{"formula": "3R-WS2", "case": "substitutional vanadium on the W site, doped with 14.3% vanadium", "xc": "PBE+D3(BJ)", "a-axis lattice constant [Å]": 3.162, "lattice constant c [Å]": 17.74, "mean distance between the dopant and its 6 nearest neighbours [Å]": 2.352, "change in cell volume per atom [%]": -1.743}
{"formula": "InGaS3", "sg": "R32, no. 155", "case": "substitutional Zn on the Ga site, 1 out of 6", "xc": "GGA-PBE", "a-axis lattice constant [Å]": 6.438, "lattice constant c [Å]": 17.40, "mean distance between the dopant and its 6 nearest neighbours [Å]": 2.573, "change in cell volume per atom [%]": 0.219}
{"formula": "YInB2N4", "sg": "Cm", "xc": "GGA-PBE", "a-axis lattice constant [Å]": 12.49, "unit-cell edge length b [Å]": 2.880, "lattice constant c [Å]": 6.498, "density [g cm⁻³]": 4.547, "average nearest-neighbor distance [Å]": 1.685, "β angle of the conventional unit cell [degrees]": 118.4}
{"formula": "TiRuO4", "sg": "Cmmm, no. 65", "xc": "GGA-PBE", "a-axis lattice constant [Å]": 6.547, "unit-cell edge length b [Å]": 6.662, "lattice constant c [Å]": 2.968, "density [g cm⁻³]": 5.463, "average nearest-neighbor distance [Å]": 1.971, "shortest nearest-neighbor distance [Å]": 1.955}
{"formula": "zinc-blende AlAs", "case": "substitutional S on the As site, 1 out of 16", "xc": "GGA-PBE", "a-axis lattice constant [Å]": 5.718, "mean distance between the dopant and its 4 nearest neighbours [Å]": 2.484, "change in cell volume per atom [%]": -0.920}
{"formula": "ordered Mg0.5Zn0.5Se", "sg": "P3m1, no. 156", "xc": "GGA-PBE", "a-axis lattice constant [Å]": 4.147, "lattice constant c [Å]": 6.787, "density [g cm⁻³]": 4.069, "average nearest-neighbor distance [Å]": 2.513, "avg. distance from Mg to its 4 NNs [Å]": 2.569}
{"formula": "Pt2NiTe3", "sg": "C2/m, no. 12", "xc": "GGA-PBEsol", "a-axis lattice constant [Å]": 17.17, "unit-cell edge length b [Å]": 3.935, "lattice constant c [Å]": 7.887, "density [g cm⁻³]": 10.70, "average nearest-neighbor distance [Å]": 2.543, "β angle of the conventional unit cell [degrees]": 104.3}
{"formula": "ordered CdSe0.5Te0.5", "sg": "R3m, no. 160", "case": "substitutional S on the Se site, 1 out of 7", "xc": "GGA-PBE", "a-axis lattice constant [Å]": 4.521, "lattice constant c [Å]": 22.14, "mean distance between the dopant and its 4 nearest neighbours [Å]": 2.625, "change in cell volume per atom [%]": -0.923}
{"formula": "MgSn2SSe2", "sg": "P-3m1, no. 164", "case": "substitutional N on the S site, 1 out of 4", "xc": "r²SCAN", "a-axis lattice constant [Å]": 4.048, "lattice constant c [Å]": 10.11, "mean distance between the dopant and its 6 nearest neighbours [Å]": 2.791, "change in cell volume per atom [%]": -1.343}
{"formula": "LiFeP", "sg": "P4/nmm, no. 129", "xc": "r²SCAN", "a-axis lattice constant [Å]": 3.672, "lattice constant c [Å]": 5.837, "experiment": "a = 3.696 Å (single crystal)"}
{"formula": "MnSnO3", "sg": "R3c", "xc": "GGA-PBEsol", "a-axis lattice constant [Å]": 5.363, "lattice constant c [Å]": 14.07}
{"formula": "In4Al2P3Sb3", "sg": "P3m1", "case": "Zn substituting for Al (next to 4 Sb), 1 in 6", "xc": "r²SCAN", "a-axis lattice constant [Å]": 4.293, "lattice constant c [Å]": 21.25, "mean distance between the dopant and its 4 nearest neighbours [Å]": 2.611, "change in cell volume per atom [%]": -0.724}